Simulation summary

Formula & Symmetry & System & Theory & Volume [Å³/atom] & experimental value \\
\hline
Cu$_{4}$SnO$_{4}$ & P4$_{2}$/nmc & - & r²SCAN+rVV10 & 17.6 & - \\
Zr$_{5}$CSb$_{3}$ & P6$_{3}$/mcm & - & r2SCAN & 20.0 & - \\
KAlH$_{4}$ & Pnma & - & r2SCAN & 15.2 & volume 16.02 Å³/atom (diffraction) \\
CuRuO$_{3}$ & P2/m & - & r2SCAN & 10.7 & - \\
Sc$_{2}$CrCo$_{3}$ & P6$_{3}$/mmc & - & rev-vdW-DF2 & 13.4 & - \\
Ga$_{2}$IrO$_{5}$ & C2/c & - & r2SCAN & 10.0 & - \\
NiBSb2 & Cmmm & - & r²SCAN+rVV10 & 18.4 & - \\
Hf$_{2}$VN$_{4}$ & P6$_{3}$/mmc & - & r2SCAN & 11.6 & - \\
Ti$_{5}$B$_{6}$ & Cmmm & - & r2SCAN & 10.0 & - \\
BiGaO$_{2}$(CO$_{3}$) & P$\bar{1}$ & - & r²SCAN+rVV10 & 11.7 & - \\
Pd$_{2}$HfO$_{5}$ & Pm & - & r2SCAN & 11.8 & - \\
Fe2Se3 & P-3m1 & - & r2SCAN & 21.0 & - \\
SiTeO$_{5}$ & Pnma & - & r²SCAN+rVV10 & 11.5 & - \\
Zn$_{3}$TeO$_{6}$ & R3 & - & r2SCAN & 10.7 & Zn3TeO6 (C2/c): volume 11.32 Å³/atom (293 K, diffraction) \\
YCoGaTe$_{5}$ & P4/nmm & - & r²SCAN+rVV10 & 25.5 & - \\
Fe$_{4}$C & P6$_{1}$22 & - & r2SCAN & 10.6 & - \\
MnCoPt & P$\bar{3}$m1 & - & r2SCAN & 13.9 & - \\
Gd$_{3}$O$_{4}$ & P$\bar{3}$m1 & - & r2SCAN & 15.1 & - \\
NaSrAuHgAs$_{2}$ & P3m1 & - & r²SCAN+rVV10 & 23.1 & - \\
CeOs$_{2}$ & Fd$\bar{3}$m & - & r2SCAN & 18.2 & - \\
V$_{3}$Ni$_{2}$Si & Fd$\bar{3}$m & - & PBEsol & 12.1 & - \\
AuSbSe2 & C2/c & - & r²SCAN+rVV10 & 26.9 & - \\
Ca2PtGeP4 & P1 & - & r2SCAN & 20.9 & - \\
ZnAu$_{3}$GaSe$_{4}$ & P2$_{1}$ & - & r²SCAN+rVV10 & 24.0 & - \\
Bi$_{2}$Fe$_{4}$O$_{9}$ & Pbam & - & r2SCAN & 13.6 & volume 13.43 Å³/atom (diffraction) \\
Th$_{3}$Mo$_{2}$Os$_{5}$ & R$\bar{3}$m & - & r2SCAN & 19.2 & - \\
CaSn$_{2}$P$_{2}$ & R$\bar{3}$m & - & rev-vdW-DF2 & 24.6 & - \\
Nb$_{4}$Mn$_{2}$Be$_{5}$Si & Amm2 & - & r2SCAN & 12.7 & - \\
NiAgZnBi$_{2}$ & P1 & - & r²SCAN+rVV10 & 22.7 & - \\
Li$_{6}$Ag$_{4}$Mg$_{5}$Si$_{5}$S$_{20}$ & Pc & - & r²SCANh & 20.9 & - \\
ScC6N9 & R32 & no spin & r²SCAN+rVV10 & 21.3 & - \\
perovskite SmTaON$_{2}$ & - & - & r²SCAN+rVV10 & 12.6 & - \\